Compound, Symmetry, Functional, Remark, Mean atomic volume [Å³ per atom], experiment
LiCuAl2Se4, I-42m, r2SCANh, -, 22.0, -
orthorhombic Au2Zn2Al, Cmc2_1, DFT-r2SCAN, -, 16.3, -
Mn3Co2, C2/c, DFT-r2SCAN, -, 10.1, -
orthorhombic Y3AlInN5, Imm2, DFT-PBEsol, -, 13.0, -
rhombohedral lithium hexachloroiridate(IV) (Li2IrCl6), R-3, rVV10, -, 20.7, -
Ta2B, I4/mcm, DFT-PBEsol, -, 13.4, volume = 13.56 Å³/atom (diffraction)
orthorhombic HfZr3SiC2, Cmcm, DFT-PBEsol, -, 15.6, -
orthorhombic LaBiO2Te, Fmm2, DFT-PBEsol, -, 20.6, -
scheelite-type ScVO4, I41/a, DFT-r2SCAN, -, 10.4, ScVO4 (I41/amd): volume = 11.72 Å³/atom (diffraction)
D03 Mg3Tb, -, MACE-MPA-0 (machine-learned potential), -, 24.5, volume = 24.27 Å³/atom (diffraction)
cubic Pb2AlBiO6, Fm-3m, BLYP+D3(BJ), -, 13.5, -
monoclinic CaAs2, P2_1/m, DFT-r2SCAN, -, 23.2, -
monoclinic KLiCdO2, C2/m, BLYP, -, 16.6, -
monoclinic Sc2V2O7, C2/m, DFT-PBEsol, -, 12.6, -
monoclinic ordered Cd0.5Hg0.5In4Sb4Se, Cm, DFT-r2SCAN, -, 34.2, -
rhombohedral ordered InTe0.5Se0.5, R-3m, PET-MAD-S 1.6 (machine-learned potential), -, 27.8, -
monoclinic La2NiAu2, C2/m, DFT-r2SCAN, -, 24.2, -
tetragonal FePt4Pd, P4/mmm, DFT-PBEsol, -, 14.4, -
orthorhombic CaVCrB6, Imm2, DFT-r2SCAN, -, 9.4, -
tetragonal Ni5Zn2As, I4/mmm, DFT-PBEsol, -, 11.3, -
orthorhombic LaLu2NbO7, Cmcm, DFT-PBEsol, -, 13.0, -
Mn4VPtC2, Immm, MACE-MPA-0 (machine-learned potential), doubtful: it relaxed to a cell whose proportions differ from the given one's by over 8%, 10.5, -
VIr2Te4Se2, Cm, DFT-PBEsol, -, 22.5, -
hexagonal Ba3RhC3N3, P6_3/m, PET-OMat-S (machine-learned potential), -, 22.3, -
monoclinic Mn3CrCo4Ge4, C2/m, PET-OMat-S (machine-learned potential), -, 12.3, -
Ca2Cu2Ga, Immm, MACE-MPA-0 (machine-learned potential), -, 21.3, -
MgCdAgInS4, Cm, PET-MAD-S 1.6 (machine-learned potential), -, 24.3, -
Cu2NiPd4, C2/m, DFT-r2SCAN, -, 13.5, -
Ag7Cu3, P4mm, DFT-PBEsol, -, 15.1, -
CaLaIrZn, C2, DFT-PBEsol, -, 23.7, -
tetragonal UCuSb2, P4/nmm, DFT (LDA), -, 20.9, -
cubic MgLaCuZn, F-43m, r2SCAN+D4+SOC, -, 20.9, -